Calculated properties

- CdGeP2 chalcopyrite, N_P defect, substituted fraction x = 1/16: DD-RSH-CAM calculated width of the largest electronic gap close to E_F 1.296 eV, calculated gap between the highest occupied and lowest unoccupied levels 1.296 eV; vs lab value: undoped CdGeP2 (I-42d): band gap 1.8 eV
- Cd7ZnSe5Te3 in P3m1, Br substituting for Se (site 3 of 5), 1 in 15: r2SCAN+rVV10 calculated width of the largest electronic gap close to E_F 0.272 eV, calculated gap between the highest occupied and lowest unoccupied levels 0.000 eV
- MoPO4 in Cmcm: evGW@r2SCAN (remark: not the ground state) calculated width of the largest electronic gap close to E_F 3.808 eV, calculated gap between the highest occupied and lowest unoccupied levels 3.808 eV
- SnPb2STe2 in P-3m1, Se_S defect, substituted fraction x = 1/4: MS2 calculated width of the largest electronic gap close to E_F 0.296 eV, calculated gap between the highest occupied and lowest unoccupied levels 0.296 eV
- AlGa5P4Sb2 in Pmm2, N_P defect (next to 4 Ga), substituted fraction x = 1/8: hybrid DFT (HSE06) calculated width of the largest electronic gap close to E_F 0.319 eV, calculated gap between the highest occupied and lowest unoccupied levels 0.319 eV
- wurtzite InP in P63mc, Sb substituting for P, 1 in 18: DD-PBE0 calculated width of the largest electronic gap close to E_F 1.055 eV, calculated gap between the highest occupied and lowest unoccupied levels 1.055 eV; vs lab value: InP (P63mc): band gap 1.42 eV (nanostructure, 300 K, photoluminescence)
- double perovskite NaCs2SbCl6: DD-r2SCANH calculated width of the largest electronic gap close to E_F 5.504 eV, calculated gap between the highest occupied and lowest unoccupied levels 5.504 eV
- Nb2Se9 in C2/c, V_Se^{×} defect (site 5 of 5), cell size N_atoms = 44: HSE06+D3(BJ) calculated width of the largest electronic gap close to E_F 1.419 eV, calculated gap between the highest occupied and lowest unoccupied levels 1.419 eV
- InPS3Se in P1, Te_S defect (site 2 of 3), substituted fraction x = 1/18: SOGGA11 calculated width of the largest electronic gap close to E_F 2.230 eV, calculated gap between the highest occupied and lowest unoccupied levels 2.230 eV
- wolframite-type WMgO4: hybrid DFT (HSE06) calculated width of the largest electronic gap close to E_F 4.870 eV, calculated gap between the highest occupied and lowest unoccupied levels 4.870 eV; vs lab value: optical gap 4.17 eV (at an unstated temperature, by ultraviolet–visible spectroscopy, on a sample made by solid-state reaction)
- CaSrSSe in R3m, S_Se^{×} defect, cell size N_atoms = 28: GW (G₀W₀@r2SCAN) calculated width of the largest electronic gap close to E_F 3.937 eV, calculated gap between the highest occupied and lowest unoccupied levels 3.937 eV
- RbCsSb2S4 in C2: hybrid DFT (HSE06) calculated width of the largest electronic gap close to E_F 2.592 eV, calculated gap between the highest occupied and lowest unoccupied levels 2.592 eV